DFT results

AlPO4 [#82] by DFT-PBEsol => E_form -2.7 eV per atom; vs experimental value: AlPO4 (P3221): formation enthalpy = -1734 kJ/mol (298.15 K, HF solution calorimetry of Juza et al.)